Computed values

[LDA (VWN)] WCo2Pt (space group I-4m2), spins ferromagnetic: DOS within ~0.4 eV of EF = 1.048 states/eV per atom, spin polarization ratio near the Fermi energy = -27.12 %, maximum local spin moment = 0.802 Bohr magnetons
[PBEsol] Ta2As2SO (space group P-1): DOS within ~0.4 eV of EF = 0.393 states/eV per atom
[LDA] UPd2Sn2 (space group I4/mmm): DOS within ~0.4 eV of EF = 1.889 states/eV per atom, maximum local spin moment = 2.351 Bohr magnetons
[OFR2] InBi2Te4 (space group Pbam): DOS within ~0.4 eV of EF = 0.351 states/eV per atom
[HSE06] Hf2Zr2RuRh3 (space group Pm), Amm2 order with 40% unlike pairs: DOS within ~0.4 eV of EF = 0.331 states/eV per atom
[r2SCAN-L] NbCrW4CN5 (space group Pm): DOS within ~0.4 eV of EF = 0.335 states/eV per atom, spin polarization ratio near the Fermi energy = 18.99 %, maximum local spin moment = 2.437 Bohr magnetons
[rVV10] TaWSSe3 (space group P-3m1), at 8 GPa: DOS within ~0.4 eV of EF = 0.361 states/eV per atom
[PBEsol] W3AgO8 (space group C2/m): DOS within ~0.4 eV of EF = 0.310 states/eV per atom
[WC] Pd4Mg3Al (space group P4/mmm), P4/mmm order with 50% unlike pairs: DOS within ~0.4 eV of EF = 0.369 states/eV per atom
[HISS] Au7AgCuSn3 (space group Imm2), +2.4% uniaxial strain along [010], other dimensions held: DOS within ~0.4 eV of EF = 0.261 states/eV per atom
[LDA] Cd5Zn2Se3Te4 (space group Imm2): DOS within ~0.4 eV of EF = 0.336 states/eV per atom
[revTPSS] MgScTi4Ni6 (space group I4/mmm), -2.4% uniaxial strain along [110]: DOS within ~0.4 eV of EF = 1.023 states/eV per atom
[v2-sregTM] CrV2MoN4 (space group P3m1), P3m1 order with 4% unlike pairs: DOS within ~0.4 eV of EF = 0.442 states/eV per atom
[BEEF-vdW] Cu6Fe2ZrS8 (space group P-4m2) (remark: not the ground state; doubtful: the average over energy may be far from the value at the Fermi level itself, and can even change the other way): DOS within ~0.4 eV of EF = 0.497 states/eV per atom
[vdW-DF2] epsilon-triiron nitride, spins parallel: DOS within ~0.4 eV of EF = 0.958 states/eV per atom, spin polarization ratio near the Fermi energy = -44.11 %, maximum local spin moment = 2.106 Bohr magnetons; vs measured: Fe3N (P6322): ordered moment 2 μB (powder, for Fe, SQUID magnetometry)
[LDA] CoIrAl (space group F-43m), spins up-up-down: DOS within ~0.4 eV of EF = 1.175 states/eV per atom, spin polarization ratio near the Fermi energy = -10.33 %, maximum local spin moment = 1.519 Bohr magnetons, total energy relative to the calculation initialised with parallel magnetic moments = 128.4 meV per Co atom
[LDA (VWN)] GeIn4STe6 (space group P-3m1), on the lattice of GeSb4STe6: DOS within ~0.4 eV of EF = 0.370 states/eV per atom
[LDA] TaPt3 (space group Pmmn): DOS within ~0.4 eV of EF = 0.540 states/eV per atom
[rev-vdW-DF2] PtSSe (space group R-3m), R-3m order with 25% unlike pairs: DOS within ~0.4 eV of EF = 0.179 states/eV per atom
[r²SCAN] MoRu12 (space group Im-3), +0.75% biaxial strain in the (001) plane: DOS within ~0.4 eV of EF = 1.089 states/eV per atom, energy difference ΔE with respect to the unstrained lattice = 2.490 meV/atom, mean in-plane normal stress in the tension-positive convention = 3.842 GPa
[mBEEF] MnN (manganese mononitride) (space group I4/mmm), +2% biaxial strain in the (100) plane, other dimensions held: DOS within ~0.4 eV of EF = 0.299 states/eV per atom, maximum local spin moment = 3.552 Bohr magnetons; vs measured: unstrained MnN (θ, tetragonally distorted rocksalt, I4/mmm): ordered moment 3.3 μB (for Mn, 298 K, neutron powder diffraction)
[r²SCAN] Mn2CoPd9 (space group P4/mmm): DOS within ~0.4 eV of EF = 0.725 states/eV per atom, spin polarization ratio near the Fermi energy = -39.76 %, maximum local spin moment = 4.192 Bohr magnetons
[HSE06] In3NAsSb (space group Cm), Cm order with 33% unlike pairs: DOS within ~0.4 eV of EF = 0.137 states/eV per atom
[rSCAN] NiSi2 (nickel disilicide) (space group Pnnm): DOS within ~0.4 eV of EF = 0.300 states/eV per atom